Task: estimate the hybrid DFT (HSE06) result for a substitutional bismuth impurity at the aluminum site in CaF2-type platinum dialuminide (site fraction 1/16) (remark: doubtful: it includes the strain energy of another functional's geometry).
Answer: substitution energy E_sub 1.8 eV

Q: What does r²SCAN+D3(BJ)-ATM give for a (100) slab of AgCuHgSiS₄ (space group I4̄) (8.3 Å thin film) (remark: doubtful: the gap is so narrow that the bands may be crossed or inverted)?
A: The theoretical energy band gap is 0.1 eV.

Q: What does N12 give for LaYAgAl (space group F-43m)?
A: The DOS within ~0.4 eV of E_F is 0.873 states/eV per atom.

Task: estimate the DFT (PBEsol) result for a neutral Co-on-Y antisite (17-fold site) in Y3Co2Al9 (space group C2/m) (28-atom cell) (remark: doubtful: it relaxed to a cell whose proportions differ from the given one's by over 8%).
Answer: DOS within ~0.4 eV of E_F 0.581 states/eV per atom

Q: What does HSE12s give for CrFeSb4 (space group P2/m)?
A: The magnetic moment per atom is 0.7 μ_B/atom.

Task: estimate the r²SCAN+D3(BJ)-ATM+SOC result for a (010) slab of Hf₃Rh₂PdGaAl₂ (space group Amm2) (12.4 Å thin film) (remark: doubtful: it includes the strain energy of another functional's geometry).
Answer: surface energy γ 2.6 J/m2

In experiments on Li2TeS3 (P21/c), a = 5.437 Å (single crystal, 293 K, single-crystal X-ray diffraction, on the paper's own axes).
Task: estimate the DFT (PBEsol) result for Li₂TeS₃ (space group P2₁/c).
Answer: unit-cell edge length a 5.355 Å, b 11.32 Å, unit-cell parameter c 7.668 Å, volumetric mass density 3.396 g/cm^3, nearest-neighbor distance averaged over all atoms 2.450 Å and conventional unit cell angle β 91.25 °

Task: estimate the hybrid DFT (HSE06) result for a (112̄0) slab of MgPbSSe (space group P6̄m2) (8.0 Å thin film).
Answer: theoretical smallest direct gap 2.326 eV

Task: estimate the Hartree-Fock result for a substitutional thallium impurity at the mercury site in Mg₂HgSe₃ (space group Cc) (site fraction 1/6).
Answer: largest on-site spin moment 0.277 Bohr magnetons

Task: estimate the N12 result for La₂AlInO₂ (space group P4mm).
Answer: DOS within ~0.4 eV of E_F 0.460 states/eV per atom and mixing energy relative to LaInO and LaAlO in the P4/nmm structure 9.487 meV atom⁻¹

Task: estimate the SCAN+rVV10 result for Ag₂HgSiS₃Se (space group Cm).
Answer: hole effective mass m_h* harmonically averaged over directions 1.005 m₀

Q: What does r²SCAN+rVV10 give for AuCrTe₂ (space group R3̄m)?
A: The magnetic moment per atom is 0.8 μ_B/atom.